Simulation summary

Formula & Symmetry & Method & Result & experiment \\
\hline
rhombohedral SbBNAs & R3m & LDA & volume 16.6 Å³ per atom & - \\
cubic ZrB₁₂ & Fm3̄m & AM05 & calculated band gap 0.00 eV & band gap 0 eV (a metal, no gap) \\